Simulation summary

ZrHf2Nb2N5 (space group R3m, rhombohedral) by r²SCAN+rVV10 -> density of states within about 0.2 eV of the Fermi level 0.348 states/eV per atom
Te3MoO12 (space group Pmm2) by r2SCAN -> volume 13.4 Å³/atom
K2AgTaS4 (space group Fddd, orthorhombic) by r2SCAN -> volume 28.1 Å³/atom [experiment: volume = 27.69 Å³/atom (diffraction)]
Li6O2ClBr (space group P4/mmm), +1% biaxial strain in the (001) plane by PBEsol -> lowest optical phonon at the zone centre (negative if imaginary) 108.4 cm⁻¹
WSeTe, sheet by LDA -> calculated band gap 0.00 eV
NaLi7O4 (space group Cm, monoclinic), +0.5% (010) biaxial strain by revTPSS -> electron effective mass 0.61 m_e
WIrO6 (space group P4/mmm, tetragonal), +1.2% [001] uniaxial strain by PBEsol -> density of states within about 0.2 eV of the Fermi level 0.401 states/eV per atom, energy relative to the unstrained cell 3.301 meV/atom, uniaxial stress, positive in tension 6.690 GPa
WC-type NbN (space group P-6m2) by PBEsol -> volume 10.7 Å³/atom [experiment: volume = 10.44 Å³/atom (diffraction)]
YFeNi4C8 (space group F-43m, cubic) by PBE -> formation energy 0.83 eV/atom
NaAuC2N2 (space group R-3) by r²SCAN+rVV10 -> electron effective mass 0.22 m_e
SnSiO4 (space group I-4, tetragonal) by PBE -> density 3.150 g/cm³, mean distance to the nearest neighbour 1.694 Å, lattice constant a 5.324 Å, lattice constant c 7.840 Å, mean distance from the Sn site to its 4 nearest neighbours 1.957 Å
antiperovskite Ti3InC (space group Pm-3m) by PBEsol -> density of states within about 0.2 eV of the Fermi level 0.672 states/eV per atom, shear modulus (Hill average) 99.90 GPa, Young's modulus (Hill average) 247.8 GPa, elastic constant C11 319.9 GPa, elastic constant C12 78.51 GPa, elastic constant C44 88.03 GPa
B5P3Sb2 (space group R3m, rhombohedral) by PET-OMat-S (machine-learned potential) -> volume 14.3 Å³/atom
Hf2SeTe3 (space group P3m1, trigonal), in the W2SeTe3 lattice by PBE+D3(BJ) -> density of states within about 0.2 eV of the Fermi level 0.804 states/eV per atom
Cu10Hg2Sb4S13 (space group I-42m, tetragonal), (001) in-plane biaxial strain of +2%, no out-of-plane cell relaxation by PBEsol -> energy relative to the unstrained cell 6.549 meV/atom, mean in-plane stress, positive in tension 2.778 GPa
tungsten trioxide (space group P21/c, monoclinic) by PET-OMAD-S (machine-learned potential) -> volume 13.7 Å³/atom [experiment: WO3 (P4/nmm): volume = 13.83 Å³/atom (diffraction)]
Ge2Si (space group I-4m2, tetragonal), (001) in-plane biaxial strain of +2%, no out-of-plane cell relaxation by Tersoff (force field) -> energy relative to the unstrained cell 10.07 meV/atom, mean in-plane stress, positive in tension 3.560 GPa
Sc3GaN4 (space group P4/mmm, tetragonal) by PET-OMat-S (machine-learned potential) -> formation energy -1.45 eV/atom
CdMnCl4, 2D slab, uniaxial strain ε_yy = +2%, y in-plane and ⊥ shortest lattice vector by PBE+U -> electron effective mass 0.47 m_e
cubic Laves phase LaAl2 (space group Fd-3m), at 6 GPa by PBEsol (remark: without LO-TO splitting) -> highest zone-center phonon 372 cm-1
Al3InN4 (space group I4/mmm), -1.2% uniaxial strain along [001] by PBEsol -> energy relative to the unstrained cell 1.470 meV/atom, uniaxial stress, positive in tension -4.096 GPa
NiAs-type PtSn (space group P63/mmc) by PBE -> lattice constant a 4.185 Å, lattice constant c 5.512 Å, density 12.47 g/cm³, mean distance to the nearest neighbour 2.769 Å [experiment: a = 4.103, c = 5.428 Å (NiAs type), density = 13.18 g/cm³ (niggliite, nickeline group)]
CaF2 (space group Fm-3m), -2% biaxial strain in the (001) plane by PBEsol -> static dielectric constant 7.3 [experiment: unstrained CaF2 (Fm-3m): static permittivity = 6.47]
BiSbTe3, 2D slab by PBE -> hole mass (harmonic mean over directions) 0.551 m_e
W2Mo2Se7Te (space group Cm, monoclinic), +0.75% (100) biaxial strain by GFN1-xTB (tight binding) (remark: doubtful: it relaxed to a cell whose proportions differ from the given one's by over 8%) -> volume 19.6 Å³/atom
W3Mn3B4 (space group Amm2, orthorhombic) by LAK (remark: doubtful: it includes the strain energy of another functional's geometry) -> formation energy -0.26 eV/atom
germanium selenide, 2D slab by PBEsol -> calculated band gap 0.84 eV
NiIn2 (space group Fm-3m, cubic) by PET-OMat-S (machine-learned potential) -> shear modulus (Hill average) 30.22 GPa, Young's modulus (Hill average) 79.79 GPa, elastic constant C11 120.8 GPa, elastic constant C12 50.64 GPa, elastic constant C44 27.36 GPa, Poisson's ratio (Hill average) 0.320
B3 titanium nitride by PBEsol -> volume 11.8 Å³/atom [experiment: TiN (Fm-3m): volume = 9.51 Å³/atom (diffraction)]
RbVFeF7 (space group Cmcm) by PBE+U -> largest spin moment on one atom 3.790 μB
Mg4SeTe3 (space group P-4m2), +1.5% biaxial strain in the (100) plane by PBE (remark: without LO-TO splitting) -> highest zone-center phonon 292 cm-1
Co2PtPd (space group Pmmm, orthorhombic), +0.75% (001) biaxial strain by PBEsol -> density of states within about 0.2 eV of the Fermi level 1.170 states/eV per atom, mean Fermi velocity 3.114 10⁵ m/s, spin polarisation near the Fermi level -68.13 %, largest spin moment on one atom 1.850 μB, mean in-plane stress, positive in tension 3.321 GPa